Computed values

Compound; Space group; Theory; Remark; Enthalpy of formation [eV atom⁻¹]; observed
BiAgCaBa; F4̄3m; GGA-PBEsol; -; -0.61; -
MgCdS2; I41/amd; GAM; doubtful: it includes the strain energy of another functional's geometry; -0.63; -
AlGaIn₄NP₅; Cm; GGA-PBEsol; -; -0.16; -
monoclinic gallium(II) telluride; -; PET-MAD-S 1.6+D3(BJ) (machine-learned potential); -; -0.44; formation enthalpy -78 kJ/mol (298 K, calorimetry)
Au₃AgPd₆Sb₂; Cm; PET-MAD-S 1.6 (machine-learned potential); -; -0.25; -
Sr2PdAl; R3m; GGA-PBEsol; -; -0.46; -
Na₂Rb₃I₅; Immm; LDA; doubtful: it includes the strain energy of another functional's geometry; -1.62; -
Ga₃AlP₂Sb₂; Pm; r²SCAN; -; -0.35; -
SnAu₈; I4/mmm; PET-OMat-S (machine-learned potential); -; -0.03; -
Mg₂CaAsSb; P3m1; GGA-PBEsol; -; -0.81; -
ZrLi₂RbKTe₄; P2; r²SCAN; -; -1.21; -
Pt₂TiO₆; P3̄1m; SCAN; -; -1.56; -
zinc-blende CdS; F-43m; HSE; -; -0.79; formation enthalpy -148 kJ/mol, or -0.765 eV per atom (give or take 0.022, at 298 K, by oxide melt solution calorimetry)
Ga₄AlP₂Bi₃; R3m; r²SCAN; -; -0.13; -
Pb2AlNbO6; Fm-3m; SOGGA; -; -2.21; -
Nb₂InAlO₈; Cm; BEEF-vdW; doubtful: it includes the strain energy of another functional's geometry; -2.53; -